Simulation summary

| crystal | space group | system | method | remark | result | experiment |
|---|---|---|---|---|---|---|
| LiV2F6 | P4_2/mnm, tetragonal | - | r2SCAN+U | - | maximum local magnetic moment 1.92 μ_B; magnetization 0.58 T; modulus of the electron spin polarization P(EF) 100 %; min(E_non-FM) − EFM 13 meV per magnetic atom | - |
| Y5Mn2O12 | C2/m, monoclinic | - | GGA-PBE | - | ρ 5.11 g/cc; decomposition energy ΔEd (compound minus competing phases) -10 meV per atom; cohesive energy Ec 6.43 eV atom⁻¹; electronic density of states at the Fermi level N(EF) 0.42 per eV per atom | - |
| La2Co2O3Se2 | I4/mmm, tetragonal | element: Co | PBEsol+U+V | - | average Hubbard interaction ⟨U⟩ by the linear-response (LR) method 6.72 eV; average intersite interaction V with the ligands from linear-response theory 0.40 eV; d-state share of the valence band edge calculated with PBEsol+U+V 4 % | - |
| La(CN2)F | P2_1/m, monoclinic | - | r2SCAN+rVV10 | - | formation energy -1.94 eV atom⁻¹ | - |
| cubic perovskite SrFeO3 | Pm-3m, cubic | - | r2SCANh | - | magnetic moment per atom 0.80 μ_B/atom | saturation moment per atom = 0.7 μB (in a saturating field, 4 K, pulsed-field magnetization along [111]) |
| tetragonal perovskite KCrF3 | - | - | GGA-PBE | - | ρ 3.19 g/cc; decomposition energy ΔEd (compound minus competing phases) 116 meV per atom; cohesive energy Ec 4.18 eV atom⁻¹ | - |
| Rb2MnCl6 | Fm-3m, cubic | - | r2SCAN+U+rVV10 | - | spin polarisation of the current along its most favourable direction 0.0 %; maximum altermagnetic spin splitting 0.00 eV; average altermagnetic (AM) splitting of opposite-spin bands 0.000 eV | - |
| MnCrAsO6 | P42nm | - | PBE+U | - | formation energy -1.80 eV atom⁻¹ | - |
| CuScS2 | P3m1 | - | GGA-PBE | - | bulk elastic modulus 85 GPa | - |
| RbTaN2 | I-42d, tetragonal | - | r²SCAN | - | V/N 19.6 Å^3/atom | - |
| LuRhIn5 | P4/mmm, tetragonal | - | r²SCAN | - | magnetic moment per atom 0.00 μ_B/atom | - |
| Ti2S3 | R-3, rhombohedral | - | r²SCAN | the magnetic order is undecided | maximum local magnetic moment 0.48 μ_B; magnetization 0.08 T; modulus of the electron spin polarization P(EF) 17 %; min(E_non-FM) − EFM 3 meV per magnetic atom | - |
| Zr2ReRh | Pm-3m | - | r²SCAN | - | ρ 11.05 g/cc; electronic density of states at the Fermi level N(EF) 0.312 per eV per atom | - |
| pyrite-type MgTe2 | Pa-3, cubic | - | rev-vdW-DF2 | - | formation energy -0.60 eV atom⁻¹ | - |
| Co2(PO4)F | C2/m | - | r2SCAN+U+rVV10 | - | theoretical band gap 3.26 eV | - |
| DyMg7 | R-3m, rhombohedral | treated as non-magnetic | GGA-PBE | - | bulk elastic modulus 37 GPa | - |